compound	symmetry	system	method	remark	cell volume per atom [A^3/atom]	lab value
Sn2GePb	P3m1, trigonal	-	GGA-PBEsol	-	32.9	-
Sn2CGe	R3m, rhombohedral	-	SevenNet-0 (machine-learned potential)	doubtful: it relaxed to a cell whose proportions differ from the given one's by over 8%	21.5	-
Ag2MnLa	P4/mmm, tetragonal	-	GGA-PBEsol	-	20.3	-
CoCd3Se2S2	Amm2, orthorhombic	moments aligned ferromagnetically	GGA-PBE	-	25.7	-
zinc-blende ZnS	-	-	PET-OMat-S (machine-learned potential)	-	20.2	volume 19.84 Å³/atom (diffraction)
AgSrOF	P4/nmm, tetragonal	at 4 GPa	GGA-PBE	-	15.2	-
HfSiC2	P63mc, hexagonal	-	GGA-PBEsol	-	13.0	-
Mo4SeTe7	P3m1	-1% uniaxial strain along [1-100]	DFT-LDA	-	24.0	-
AlB7N6P2	Pm, monoclinic	-	GFN1-xTB (tight binding)	-	12.0	-
ZnCdMg2Se4	P4mm, tetragonal	-	MACE-MPA-0 (machine-learned potential)	-	21.4	-
Sn4Cd2S3Se3	P2/m, monoclinic	-	GGA-PBEsol	-	23.8	-
Ti3HfO8	P-4m2, tetragonal	-	PET-OMAD-S (machine-learned potential)	-	11.9	-
HfZr3O8	P4/mmm, tetragonal	-	r²SCAN	-	10.9	-
In3GaN4	P3m1	-	GGA-PBE	-	15.0	-
MnMgTe2	P-4m2, tetragonal	-	GGA-PBE	-	32.6	-
In4NAsSb2	R3m	-	DFT-LDA	-	27.0	-
NbVLi2O6	P4/m, tetragonal	-	r²SCAN	-	10.4	-
MgBaSi	P4/nmm, tetragonal	-	GGA-PBEsol	-	27.2	volume 27.88 Å³/atom (diffraction)
GaIn3	Cmmm, orthorhombic	-3% biaxial strain parallel to (100)	r²SCAN	-	24.0	-
silicon dioxide	C2, monoclinic	under uniaxial strain of -3% in the [010] direction	MACE-MPA-0+D3(BJ) (machine-learned potential)	-	17.0	unstrained SiO2 (P3221): volume 12.56 Å³/atom (298 K, diffraction)
Zr2CO	R-3m, rhombohedral	-	DFT-LDA	-	12.1	-
HfTi4CN4	R3m, rhombohedral	-1.5% biaxial strain parallel to (0001)	GFN1-xTB (tight binding)	-	9.4	-
Ni8PtFe3	Pmmm, orthorhombic	+1.5% biaxial strain parallel to (001)	EAM (force field)	-	11.3	-
wurtzite ZnTe	P63mc	-	GGA-PBEsol	-	27.8	volume 27.59 Å³/atom (diffraction)
Nb2CN	P4/mmm	+1.5% uniaxial strain along [100]	r²SCAN	-	11.1	-
titanium mononitride	-	-	AM05	-	9.3	volume 9.49 Å³/atom (diffraction)
Mg3ZnO4	Pmm2	-1.5% biaxial strain in the (010) plane	PET-OMat-S (machine-learned potential)	-	11.3	-
rock-salt chromium monocarbide	-	-	GGA-PBEsol	-	8.2	-
MgAgAs-type SnAuSc	-	under uniaxial strain of -1.5% in the [001] direction	CHGNet 0.3.0+D3(BJ) (machine-learned potential)	-	22.0	unstrained SnAuSc (F-43m): volume 22.04 Å³/atom (diffraction)
WTiO4	Cmmm	at 8 GPa	r²SCAN	-	10.5	-
Co6WTa	P-6m2, hexagonal	-	PET-MAD-S 1.6 (machine-learned potential)	-	11.4	-
CoFe5Mn	Cm, monoclinic	+1% biaxial strain parallel to (100)	SevenNet-l3i5 (machine-learned potential)	-	11.6	-